DFT results

Compound; Space group; Theory; Formation energy [eV/atom]; lab value
Ta3TiC4; Pm-3m, no. 221; PET-MAD-S 1.6 (machine-learned potential); -0.8; -
NaAlGe; P4/nmm, no. 129; GGA-PBEsol; -0.2; -
ilmenite-type sodium niobate; R-3, no. 148; GGA-PBE; -2.5; NaNbO3 (Pbcm): formation enthalpy -1315.9 kJ/mol, or -2.7277 eV/atom (298 K)
Hf2ZrCN2; P3m1; r²SCAN; -1.7; -
VNbC2; P-6m2, no. 187; AM05; -0.3; -
zinc-blende tantalum nitride; -; r²SCAN; -0.8; TaN (phase not stated): formation enthalpy -58.2 kcal/mol (298 K)
Sr3LaBi2; Immm, no. 71; r²SCAN; -0.9; -
NiCu2Pt; F-43m; MACE-MPA-0 (machine-learned potential); 0.0; -
TaVMoP3; P3m1, no. 156; GGA-PBEsol; -0.9; -
WSiC2; R3m, no. 160; r²SCAN; 0.2; -
InGaN2; P3m1, no. 156; PET-OMat-S (machine-learned potential); -0.2; -
rock-salt ZrN; Fm-3m; WC; -1.9; formation enthalpy -365.3 kJ/mol (298 K, NIST-JANAF thermochemical tables)